Calculated properties

compound	symmetry	case	theory	remark	result	experiment
CaB2S4	Cccm	-	HSE06	doubtful	direction-averaged hole mass m_h (harmonic mean) 0.614 mₑ	-
InGa3Al4As8	C2	-	PBEsol	-	direction-averaged hole mass m_h (harmonic mean) 0.146 mₑ	-
PbCdSSe	R-3m, No. 166	-	AM05	-	direction-averaged hole mass m_h (harmonic mean) 0.418 mₑ	-
alpha-carbon tetrafluoride	C2/c, No. 15	pressure: 6 GPa	rVV10	doubtful	direction-averaged hole mass m_h (harmonic mean) 5.758 mₑ	-
Y2InAlN4	C2/m	-	PBEsol	-	direction-averaged hole mass m_h (harmonic mean) 0.697 mₑ; Voigt–Reuss–Hill shear modulus 89.69 GPa; polycrystalline Young's modulus (Hill) 231.1 GPa; VRH Poisson's ratio 0.288; isotropic aggregate V_P 6.912 km s⁻¹	-
BeZn3Se4	P-43m, No. 215	uniaxial strain ε = -3% along [001]	LDA	-	direction-averaged hole mass m_h (harmonic mean) 0.301 mₑ	-
C3H12AlN	R3m	-	LDA	doubtful	direction-averaged hole mass m_h (harmonic mean) 2.983 mₑ	-
Cd2Pb2SSe2Te	Amm2, No. 38	-	r2SCAN	doubtful	direction-averaged hole mass m_h (harmonic mean) 0.665 mₑ	-
CO2	Pnma	at 1.5 GPa	LDA	-	direction-averaged hole mass m_h (harmonic mean) 3.592 mₑ	-
AsS2	C2/m, No. 12	uniaxial strain ε = +2% along [010]	rev-vdW-DF2	-	direction-averaged hole mass m_h (harmonic mean) 0.439 mₑ; strain energy 1.990 meV per atom; uniaxial tensile stress (negative in compression) 1.404 GPa	-
PbCd2SeTe2	P3m1, No. 156	pressure: 1 GPa	LDA	-	direction-averaged hole mass m_h (harmonic mean) 0.279 mₑ	-
stannite Cu2CdSiTe4	-	(110) in-plane biaxial strain of -2.4%	r2SCAN	-	direction-averaged hole mass m_h (harmonic mean) 0.225 mₑ; strain energy 10.43 meV per atom; average in-plane stress (tensile positive) -2.471 GPa	-
Ti2SiGeO8	I-4m2, No. 119	-	PBEsol	-	direction-averaged hole mass m_h (harmonic mean) 2.000 mₑ; Voigt–Reuss–Hill shear modulus 91.25 GPa; polycrystalline Young's modulus (Hill) 241.4 GPa; c11 365.3 GPa; c12 119.7 GPa	-
Cs2NaInClF5	I4mm, No. 107	-	PBEsol	doubtful	direction-averaged hole mass m_h (harmonic mean) 1.190 mₑ	-
InB3N4	Amm2, No. 38	-	PBEsol	-	direction-averaged hole mass m_h (harmonic mean) 0.588 mₑ	-
Al6Si5	R-3c, No. 167	-	r2SCAN	-	direction-averaged hole mass m_h (harmonic mean) 0.363 mₑ	-
monoclinic zirconia	-	+2.25% shear deformation between [100] and [010]	vdW-DF2	doubtful	direction-averaged hole mass m_h (harmonic mean) 2.518 mₑ	-
SnGe5SeTe5	Cm	-	r2SCAN	doubtful	direction-averaged hole mass m_h (harmonic mean) 0.242 mₑ	-
MgZn2HgSe4	I-4, No. 82	-	TM	-	direction-averaged hole mass m_h (harmonic mean) 0.266 mₑ	-
CaSb2O4	I4/mmm, No. 139	lattice fixed to that of CaIn2O4	r2SCAN	doubtful: two programs disagree under PBEsol	direction-averaged hole mass m_h (harmonic mean) 1.890 mₑ	-
SrMgO4	C2, No. 5	(100) in-plane biaxial strain of +1.5%	PBEsol	-	direction-averaged hole mass m_h (harmonic mean) 1.755 mₑ; median optical transition energy E_med 9.393 eV; strain energy 2.795 meV per atom; average in-plane stress (tensile positive) 2.733 GPa	-
delafossite copper aluminum oxide	R-3m, No. 166	uniaxial strain ε = -2% along [0001]	LDA	doubtful	direction-averaged hole mass m_h (harmonic mean) 2.867 mₑ	unstrained CuAlO2 (delafossite 3R, R-3m): hole mass = 0.9 m_e (single crystal, in the basal plane, 300 K, ARPES)
Cd8SeTe7	Pmm2, No. 25	-	SCAN+rVV10	-	direction-averaged hole mass m_h (harmonic mean) 0.177 mₑ	-
Sr2AuAsO6	C2/m, No. 12	+1.5% (010) biaxial strain, out-of-plane dimension fixed	LMBJ	-	direction-averaged hole mass m_h (harmonic mean) 3.479 mₑ	-
WMo3S2Te6	Imm2, No. 44	+1.5% (010) biaxial strain, out-of-plane dimension fixed	r2SCAN+rVV10	-	direction-averaged hole mass m_h (harmonic mean) 1.208 mₑ; strain energy 5.708 meV per atom; average in-plane stress (tensile positive) 2.582 GPa	-
RbKAg2Te2	P-3m1, No. 164	-	TASK	-	direction-averaged hole mass m_h (harmonic mean) 0.233 mₑ	-
indium tantalate	Cmc2_1, No. 36	-	r2SCAN	doubtful	direction-averaged hole mass m_h (harmonic mean) 1.458 mₑ	-
LaLiCdAs2	P3m1	-0.75% biaxial strain in the (0001) plane	mTASK	-	direction-averaged hole mass m_h (harmonic mean) 0.281 mₑ	-
TiHf2S5Se	Cm, No. 8	-	rev-vdW-DF2	-	direction-averaged hole mass m_h (harmonic mean) 0.333 mₑ	-
Ca4MgCdP2As2	Cm, No. 8	-	PBEsol	-	direction-averaged hole mass m_h (harmonic mean) 0.540 mₑ	-
C5RuSe5	C2/c, No. 15	-	LDA	-	direction-averaged hole mass m_h (harmonic mean) 1.057 mₑ	-
CeNF	R-3m, No. 166	+5.4% shear deformation between [1-100] and [0001]	HSE06	doubtful	direction-averaged hole mass m_h (harmonic mean) 1.176 mₑ	-